First-principles data

DFT-r2SCAN run on La2Ru2Cd (P4/mbm) finished: average volume per atom = 23.5 Å³ per atom
DFT-PBE run on LiAgAl2S4 (Pc) finished: formation energy = -1.03 eV per atom
DD-r²SCANH with spin-orbit coupling run on SrGeTeO6 (P312) finished: Eg^dir − Eg (DD-r2SCANH) = 0.18 eV
DFT-r2SCAN run on Gd2S3-type Y2O3 (Pnma) finished: magnetic moment = 0.00 Bohr magnetons per atom
DFT-PBE run on Al3C2N3 (R3m) finished: formation energy = -0.25 eV per atom
DFT-r2SCAN run on Cs2BiGaI6 (Fm-3m) finished: mass density = 4.63 g cm⁻³, decomposition energy (negative if stable) = 52 meV/atom, E_coh = 2.43 eV per atom
DFT-PBE run on Gd2MoO6 (P-1) finished: calculated smallest valence-to-conduction band separation at the same k-point = 2.33 eV; vs experiment: Gd2MoO6 (C2/c): band gap = 3.28 eV (powder, absorption edge from reflection spectrum)
DFT-r2SCAN run on L21 Pd2ZrAl finished: mass density = 8.30 g cm⁻³, E_coh = 5.20 eV per atom, electronic density of states at the Fermi level N(EF) = 0.64 per eV per atom
DFT-r2SCAN run on Au3In5Sb (Imm2) finished: average volume per atom = 24.2 Å³ per atom
r²SCAN+rVV10 run on Cu3Mn2O4F2 (C2/m) finished: max. atomic moment = 3.77 μB, magnetic polarization J = 0.65 T, spin polarization ratio at the Fermi energy (absolute value) = 100 %, energy gain of the FM state over the most stable alternative spin configuration = 82 meV per magnetic atom
r²SCAN+U run on manganochromite (MnCr2O4) finished: mass density = 4.91 g cm⁻³, decomposition energy (negative if stable) = -46 meV/atom; vs experiment: density = 4.97 g/cm³ (spinel)
DFT-r2SCAN run on K2OsAs2 (Ibam) finished: magnetic moment = 0.00 Bohr magnetons per atom